Formula, Symmetry, Case, expt., Functional, Remark, Result
BaPbZr2O6, No. 8, -, -, mBJ, doubtful, direction-averaged hole mass mh (harmonic mean) 1.899 m_0
GaBAsSb, No. 160, -, -, PBE, -, direction-averaged hole mass mh (harmonic mean) 0.130 m_0
ordered W0.5Mo0.5Te2, No. 187, -, -, rVV10, doubtful, direction-averaged hole mass mh (harmonic mean) 1.380 m_0
ordered TiPtGe0.5Si0.5, No. 160, -, -, PBE, -, direction-averaged hole mass mh (harmonic mean) 0.702 m_0
TeMoO6, No. 87, -, -, PBE, doubtful, direction-averaged hole mass mh (harmonic mean) 1.730 m_0
RbInS2, I-42d, -, -, LDA, -, direction-averaged hole mass mh (harmonic mean) 0.745 m_0
Cd4HfSnO8, P2/m, at 5 GPa, -, r2SCAN, doubtful, direction-averaged hole mass mh (harmonic mean) 2.088 m_0
YGaAlN3, No. 8, -1.5% uniaxial strain along [100], -, PBEsol, -, direction-averaged hole mass mh (harmonic mean) 1.193 m_0
ordered W0.25Mo0.75SSe, No. 156, +5.4% shear strain between [11-20] and [1-100], -, rev-vdW-DF2, doubtful: the gap is so narrow that the bands may be inverted, direction-averaged hole mass mh (harmonic mean) 1.121 m_0
tetragonal barium titanium oxide, -, +1.6% uniaxial strain along [001], -, r2SCAN, doubtful, direction-averaged hole mass mh (harmonic mean) 1.304 m_0
tin(II) selenide, -, two-dimensional crystal, -, GLLB-SC, -, direction-averaged hole mass mh (harmonic mean) 0.089 m_0
KO3Br, R3m, -, -, GLLB-SC, -, direction-averaged hole mass mh (harmonic mean) 1.688 m_0
ordered W0.5Mo0.5SSe, No. 187, -, -, LDA, -, direction-averaged hole mass mh (harmonic mean) 0.715 m_0
BAlN2, C2, -, -, PBEsol, doubtful, direction-averaged hole mass mh (harmonic mean) 0.982 m_0
ordered Sn0.2Ge0.1Si0.7, No. 8, -2% biaxial strain in the (010) plane, -, PBE, -, direction-averaged hole mass mh (harmonic mean) 0.189 m_0; strain energy per atom 9.778 meV atom⁻¹; mean biaxial stress (tension positive) -3.369 GPa
ordered ZnS0.6Se0.2Te0.2, No. 44, "-1.5% biaxial strain in the (001) plane, other dimensions held", -, WC, doubtful, direction-averaged hole mass mh (harmonic mean) 0.457 m_0
rock-salt potassium bromide, No. 225, at 4 GPa, -, PBE, -, direction-averaged hole mass mh (harmonic mean) 1.080 m_0
Sr2BiTaO6, Pmm2, at 8 GPa, -, r2SCAN, doubtful, direction-averaged hole mass mh (harmonic mean) 1.298 m_0
wurtzite CuCl, P63mc, -0.8% uniaxial strain along [1-100], unstrained CuCl (F-43m): hole mass = 2 m_e (experimental value from a literature table), GFN1-xTB (tight binding), -, direction-averaged hole mass mh (harmonic mean) 2.644 m_0; strain energy per atom 0.151 meV atom⁻¹; stress along the uniaxial loading direction (positive for tension) -0.286 GPa
Nb2S5, No. 59, -, -, rev-vdW-DF2, -, direction-averaged hole mass mh (harmonic mean) 2.314 m_0
CdSn3O4, No. 8, -, -, PBE, doubtful, direction-averaged hole mass mh (harmonic mean) 0.794 m_0
LaCo3B4O12, No. 155, +3% biaxial strain in the (0001) plane, -, LDA+U, -, direction-averaged hole mass mh (harmonic mean) 2.196 m_0; strain energy per atom 21.60 meV atom⁻¹; mean biaxial stress (tension positive) 13.05 GPa
ordered Al0.5Ga0.5BN2, No. 38, -1% uniaxial strain along [001], -, r2SCAN, -, direction-averaged hole mass mh (harmonic mean) 0.618 m_0; strain energy per atom 1.144 meV atom⁻¹; stress along the uniaxial loading direction (positive for tension) -4.255 GPa
ordered Mg0.5Zn0.5S0.5Se0.5, No. 156, "+2.4% biaxial strain in the (0001) plane, other dimensions held", -, PBE, -, direction-averaged hole mass mh (harmonic mean) 0.360 m_0; strain energy per atom 10.64 meV atom⁻¹; mean biaxial stress (tension positive) 2.739 GPa
HfSn3S8, No. 166, +1.5% biaxial strain in the (0001) plane, -, PBEsol, doubtful, direction-averaged hole mass mh (harmonic mean) 0.496 m_0
CuPt-type In0.5Ga0.5P, -, -0.75% biaxial strain in the (0001) plane, -, PBE, -, direction-averaged hole mass mh (harmonic mean) 0.149 m_0; strain energy per atom 1.289 meV atom⁻¹; mean biaxial stress (tension positive) -1.106 GPa
ordered Sn1.5Ge1.5N4, No. 166, -, -, PBE+D3(BJ), doubtful, direction-averaged hole mass mh (harmonic mean) 1.152 m_0
lutetium orthotantalate, No. 5, -, -, PBE, doubtful, direction-averaged hole mass mh (harmonic mean) 2.605 m_0
palladium thiophosphate, No. 164, -, -, rev-vdW-DF2, -, direction-averaged hole mass mh (harmonic mean) 1.250 m_0
Ga4Br7, No. 166, +0.75% biaxial strain in the (0001) plane, -, PBEsol, -, direction-averaged hole mass mh (harmonic mean) 2.067 m_0; strain energy per atom 0.315 meV atom⁻¹; mean biaxial stress (tension positive) 0.251 GPa
C5Si, No. 156, -, -, PBEsol, -, direction-averaged hole mass mh (harmonic mean) 0.528 m_0
In2GeSiO7, No. 8, -, -, PBEsol, doubtful, direction-averaged hole mass mh (harmonic mean) 2.524 m_0